According to r2SCAN+rVV10, Cs2Te2 in No. 55 has a V/N of 44 Å^3/atom.
At the DFT-r2SCAN level, HfTi4N6 (1 3 1) in No. 12 shows a work function Φ of 3.4 eV.
At the DFT-r2SCAN level, dilute-limit Ir incorporation in Zr4GaC3 in No. 194 shows a dilute heat of solution of Ir of -0.09 eV, an enthalpy of solution of Ir at saturation of 1.24 eV and a change in crystal volume on incorporating a single iridium impurity of -2.7 Å^3.
At the DFT-PBEsol level, Y3Ge5 in No. 43 shows a net spin moment of 0.0 μ_B/atom.
At the DFT-r2SCAN level, Rb2NaH3SeO6 in R3 (no spin) shows a V/N of 12 Å^3/atom.
At the r2SCAN+rVV10 level, Ca3AgAl3Ge2 in No. 189 shows a density of 4.04 g/cc, a signed distance to the hull of all other phases (positive above) of -32 meV/atom, a cohesive energy of 3.79 eV/atom and an electronic DOS g(EF) of 0.16 per eV per atom.
At the DFT-r2SCAN level, Zr4CoCu in No. 124 shows a V/N of 19 Å^3/atom.
According to r2SCAN+rVV10, indium metaphosphate in No. 9 has a formation energy per atom of -2.3 eV/atom.
According to r2SCAN+rVV10, In3AsSe6 in No. 2 has an elastic shear modulus of 11 GPa and a Young's modulus (Y) of 28 GPa.
According to the study of doping limits (r2SCAN, against HSE06's band edges), bismuth orthosilicate in No. 220 has an n-type dopability limit below the conduction-band minimum (CBM) of 1.47 eV and a p-type doping limit relative to the valence band maximum of 0.85 eV.
At the DD-RSH-CAM with spin-orbit coupling level, K4Hf5O12 in No. 164 shows a computed electronic band gap of 6.1 eV.
According to DFT-r2SCAN, Sc3BC3 in No. 12 has a bulk modulus B of 143 GPa.
At the DFT-r2SCAN level, Ba2Mg2(PO4)2(SeO3) in No. 14 shows a bulk modulus B of 45 GPa.
According to r2SCAN+rVV10, Y4CN (1 0 1) in No. 74 has a surface formation energy of 1.4 J/m^2.
According to DFT-r2SCAN, the (10-10) surface of Th5NiBi3 in P63/mcm (no spin) has a surface formation energy of 0.8 J/m^2.
At the DFT-r2SCAN level, CdZn4Se4S in No. 44 shows a net spin moment of 0.0 μ_B/atom.
According to r2SCAN+rVV10, Na2LiAlP2 in No. 72 has a net spin moment of 0.0 μ_B/atom.
At the DFT-r2SCAN level, BaMgSn2 (1 1 0) in No. 62 (remark: perhaps lowered by a distortion) shows a surface formation energy of 0.5 J/m^2.
At the r2SCANh level, Ba24Ge7MoO40 in No. 119 (remark: the magnetic order is undecided) shows a net spin moment of 0.0 μ_B/atom.
At the the study of adsorption in HSE06+D4 (starting from r2SCAN's structures) level, Ta8Rh (1 1 0) in No. 139 (remark: on one of two sides that nearly tie) shows a hydrogen adsorption energy E_ads at the HSE06-D4 level of -1.20 eV.
At the r2SCAN+rVV10 level, Cu4ZrTe4 in No. 121 shows a net spin moment of 0.0 μ_B/atom.
According to DFT-r2SCAN, antiperovskite Fe3CuN has a lowest formation energy of an AB + BA antisite defect pair of 0.14 eV.
At the DFT-r2SCAN level, Ga2GeO5 (0 1 1) in No. 2 shows a surface formation energy of 1.1 J/m^2.
At the DFT-r2SCAN level, YTOS in No. 139 shows a density of 4.25 g/cc, a signed distance to the hull of all other phases (positive above) of -34 meV/atom and a cohesive energy of 6.63 eV/atom.
According to r2SCAN+rVV10, ordered In1.5Al0.5O3 in No. 148 has an elastic shear modulus of 78 GPa and a Young's modulus (Y) of 206 GPa.
According to DFT-r2SCAN, palladium monogermanide in No. 129 has a V/N of 16 Å^3/atom. When PdGe (Pnma) is measured, the volume is 15.75 Å³/atom (diffraction).
According to r2SCAN+rVV10, the (0 1 0) surface of LaNb(PO4)2(SO4) in No. 9 has an ionisation energy of 7.8 eV.
At the r2SCAN+rVV10 level, Rb4Au6Se3S2 in No. 157 shows an elastic shear modulus of 8 GPa and a Young's modulus (Y) of 21 GPa.
According to r2SCAN+rVV10, Sr2MgWO6 in P21/c has a density of 6.50 g/cc, a signed distance to the hull of all other phases (positive above) of -58 meV/atom and a cohesive energy of 6.20 eV/atom.
At the DFT-r2SCAN level, Ra3Sb2O8 (0001) in No. 166 shows a surface formation energy of 0.5 J/m^2.
According to DFT-HSE06, CuZn2GaS4 in No. 82 has a V/N of 19 Å^3/atom. Measurements on CuZn2GaS4 (I-42m) find a volume of 19.03 Å³/atom (299 K, diffraction).
At the DFT-PBEsol level, Al8Sb7N in No. 216 shows an elastic shear modulus of 18 GPa and a Young's modulus (Y) of 49 GPa.